Computed values

Crystal & Space group & Case & Theory & Remark & Result & observed \\
\hline
Cs$_2$CoRhS$_4$ & Imm2 & - & BEEF-vdW & doubtful: it includes the strain energy of another functional's geometry & energy relative to the composition-weighted average of CsCoS$_2$ and CsRhS$_2$ in their Immm forms -7.851 meV/atom & - \\
W$_2$RuCuAl$_8$ & P312 & - & WC & - & average DOS within approximately ±0.4 eV of the Fermi level 0.611 states/eV per atom & - \\
NiCu$_2$ & P$\bar{3}$m1 & - & optB88-vdW & - & average DOS within approximately ±0.2 eV of the Fermi level 0.609 states/eV per atom; average Fermi velocity 4.649 10⁵ m/s; unscreened plasma energy averaged over polarisation directions 5.877 eV; unscreened plasma energy in the basal plane 6.030 eV; bare c-axis plasma frequency ω$_p$,c 5.559 eV; (ρλ)_avg over directions 7.452 10⁻¹⁶ Ω m² & - \\
β-gallium monosulfide & P6$_3$/mmc & started as P63/mmc & r2SCAN+D4 & - & total-energy difference E − E_R$\bar{3}$m -4.86 meV/atom & - \\
Be2Zn2TeSe3 & Pm & +1% biaxial strain in the (100) plane & r2SCAN & - & atomic volume 21.6 Å³/atom & - \\
VReAs & P4/nmm & - & r2SCAN & - & average DOS within approximately ±0.4 eV of the Fermi level 0.654 states/eV per atom; maximum zone-centre vibrational frequency of the computational cell 353.9 1/cm & - \\
AuSnAs & R3m & - & RPA@r2SCAN & - & formation enthalpy 0.03 eV/atom & - \\
TaIrGe & F-43m & - & r2SCAN & - & directionally averaged hole effective mass (harmonic mean) 0.642 m_0 & - \\
Ag$_3$LuBr$_6$ & R3 & - & SevenNet-l3i5 (machine-learned potential) & - & arithmetic mean of the Voigt and Reuss shear moduli 4.37 GPa; VRH-averaged elastic modulus E 12.58 GPa; stiffness matrix element C11 43.04 GPa; stiffness matrix element C12 32.22 GPa; stiffness matrix element C13 28.16 GPa; stiffness matrix element C33 42.69 GPa & - \\
Tl2H2I3Br & Fmm2 & - & HSE06 & doubtful: it includes the strain energy of another functional's geometry & energy relative to the composition-weighted average of TlHBr$_2$ and TlHI$_2$ in their I4/mcm forms -2.167 meV/atom & - \\
Lu$_2$Mn$_3$NiGa$_4$ & C222 & - & v2-sregTM & not the ground state & average DOS within approximately ±0.2 eV of the Fermi level 0.640 states/eV per atom; spin polarization near the Fermi level -32.67 %; largest local magnetic moment (spin contribution) 2.795 Bohr magnetons & - \\
WAg$_2$Cu & I4/mmm & - & PET-OMat-S (machine-learned potential) & - & lowest optical-branch frequency at the BZ center (negative for an imaginary mode) 106.5 1/cm & - \\
Pd$_2$RhIn$_3$ & P$\bar{3}$m1 & - & LDA & - & formation enthalpy -0.48 eV/atom & - \\
Y2Cl2I3Br & P1 & on the lattice of Sc2Cl2I3Br & HLE16 & - & theoretical minimum vertical band gap 3.036 eV & - \\
AgReO$_4$ (silver(I) perrhenate) & I$\bar{4}$ & - & r2SCAN & without LO-TO splitting & maximum zone-center phonon frequency (no LO-TO splitting) 976 1/cm & AgReO4 (I41/a): highest zone-centre phonon 943 cm⁻¹ (powder, Raman) \\
BaSrCu$_2$S$_2$F$_2$ & P4mm & - & optB86b-vdW & - & electron band mass 0.33 m_0 & - \\
VF$_2$Cl$_2$ & P2/c & at 4.5 GPa & HSE06+D3(BJ) & - & largest local magnetic moment (spin contribution) 1.024 Bohr magnetons & - \\
CsKTlTaSe$_4$ & I222 & - & r2SCAN & - & atomic volume 35.2 Å³/atom & - \\
InNbCu$_4$ & F$\bar{4}$3m & - & HSE06 & - & formation enthalpy 0.09 eV/atom & - \\
In$_3$GaAlSb$_5$ & Imm2 & - & r2SCAN & without LO-TO splitting & maximum zone-center phonon frequency (no LO-TO splitting) 313 1/cm & - \\
Sr3SnO4 & Amm2 & - & r2SCAN+rVV10 & - & atomic volume 16.9 Å³/atom & - \\
Nb$_3$P$_2$ & P4/mbm & - & MACE-MPA-0 (machine-learned potential) & - & formation enthalpy -0.87 eV/atom & - \\
Na$_2$Mg$_2$Si$_2$O$_7$ & P$\bar{3}$1m & - & r2SCAN & doubtful: two programs disagree under PBEsol & lowest optical-branch frequency at the BZ center (negative for an imaginary mode) -28.79 1/cm & - \\
Rb2Ba2BiSb & P-4m2 & - & r2SCAN+D3(BJ)-ATM & - & electron band mass 0.23 m_0 & - \\
titanium(IV) oxide-II & - & +2.4% uniaxial strain along [010], other dimensions held & r2SCAN & without LO-TO splitting & maximum zone-center phonon frequency (no LO-TO splitting) 805 1/cm & unstrained TiO2 (rutile, P42/mnm): highest zone-centre phonon 826 cm⁻¹ (single crystal, B2g mode) \\
ScHf$_3$Zr$_2$ & P$\bar{6}$2m & - & LDA & - & theoretical band gap E$_g$ 0.00 eV & - \\
Ni$_2$CuZn$_4$ & I4/mmm & - & TM & - & theoretical band gap E$_g$ 0.00 eV & - \\
KC & Immm & - & r2SCAN & - & atomic volume 26.3 Å³/atom & KC (C2/m): volume 32.07 Å³/atom (diffraction) \\
YIr$_2$Zn & R3m & - & HISS & - & theoretical band gap E$_g$ 0.00 eV & - \\
Na$_2$CdS$_2$ & P3m1 & - & PBEsol & - & compression modulus 34 GPa & - \\
WCo$_2$GeSi$_2$ & P4mm & - & PBEsol & - & average DOS within approximately ±0.2 eV of the Fermi level 0.647 states/eV per atom & - \\
Rh$_2$In$_2$Sn & P$\bar{3}$m1 & - & HSEsol & - & stiffness matrix element C33 252.6 GPa; stiffness matrix element C44 60.83 GPa; Poisson's ratio from the Hill-averaged bulk and shear moduli 0.321; isotropic aggregate V$_P$ 4.824 km s⁻¹; speed of sound (shear waves, polycrystal) 2.479 km s⁻¹; Θ$_D$ (elastic) 312.7 K & - \\